First-principles data

- ordered Hf₀.₈Zr₀.₂N (space group R3̄m, #166): MACE-MPA-0 (machine-learned potential) isotropic shear modulus μ (Hill approximation) 128.5 GPa, E_VRH 332.9 GPa, second-order elastic constant C11 438.7 GPa, second-order elastic constant C12 181.2 GPa, second-order elastic constant C13 199.7 GPa, second-order elastic constant C33 404.8 GPa
- BeTe2 (space group Pa-3): PET-OMat-S+D3(BJ) (machine-learned potential) isotropic shear modulus μ (Hill approximation) 34.21 GPa, E_VRH 86.04 GPa, second-order elastic constant C11 88.23 GPa, second-order elastic constant C12 44.62 GPa, second-order elastic constant C44 46.26 GPa, Poisson's ratio νH in the Hill approximation 0.258
- ordered InP₀.₄As₀.₄Sb₀.₂ (space group R3m, #160): SevenNet-0 (machine-learned potential) isotropic shear modulus μ (Hill approximation) 15.67 GPa, E_VRH 41.80 GPa, second-order elastic constant C11 63.78 GPa, second-order elastic constant C12 30.51 GPa, second-order elastic constant C13 29.64 GPa, second-order elastic constant C33 70.46 GPa
- Ge₂MoNiPd₂ (space group P4̄m2, #115): MACE-MPA-0 (machine-learned potential) isotropic shear modulus μ (Hill approximation) 25.98 GPa, E_VRH 73.58 GPa, second-order elastic constant C11 163.1 GPa, second-order elastic constant C12 142.7 GPa, second-order elastic constant C13 121.7 GPa, second-order elastic constant C33 228.9 GPa
- cubic Laves phase Al₂Ca: SevenNet-l3i5 (machine-learned potential) isotropic shear modulus μ (Hill approximation) 24.60 GPa, E_VRH 64.64 GPa, second-order elastic constant C11 92.46 GPa, second-order elastic constant C12 40.59 GPa, second-order elastic constant C44 23.74 GPa, Poisson's ratio νH in the Hill approximation 0.314; vs experimental value: Young's modulus = 85.5 GPa (nanoindentation), C11 = 97 GPa
- cubic BaMoO₃: SevenNet-0 (machine-learned potential) isotropic shear modulus μ (Hill approximation) 24.78 GPa, E_VRH 70.10 GPa, second-order elastic constant C11 152.8 GPa, second-order elastic constant C12 128.4 GPa, second-order elastic constant C44 39.70 GPa, Poisson's ratio νH in the Hill approximation 0.414; vs experimental value: shear modulus = 94 GPa (cubic perovskite)
- 2H-SnS2 (space group P-3m1): PET-OMat-S+D3(BJ) (machine-learned potential) isotropic shear modulus μ (Hill approximation) 22.89 GPa, E_VRH 57.16 GPa, second-order elastic constant C11 133.8 GPa, second-order elastic constant C12 35.83 GPa, second-order elastic constant C13 14.89 GPa, second-order elastic constant C33 30.99 GPa; vs experimental value: C33 = 39 GPa (2H (also labelled 1T), trigonal berndtite, single crystal, 295 K, rho*v_L^2 from time-domain Brillouin scattering velocity)
- Al₂GaSb₃ (space group I4̄m2, #119): DFT-LDA isotropic shear modulus μ (Hill approximation) 32.98 GPa, E_VRH 82.79 GPa, second-order elastic constant C11 106.2 GPa, second-order elastic constant C12 22.28 GPa, second-order elastic constant C13 40.84 GPa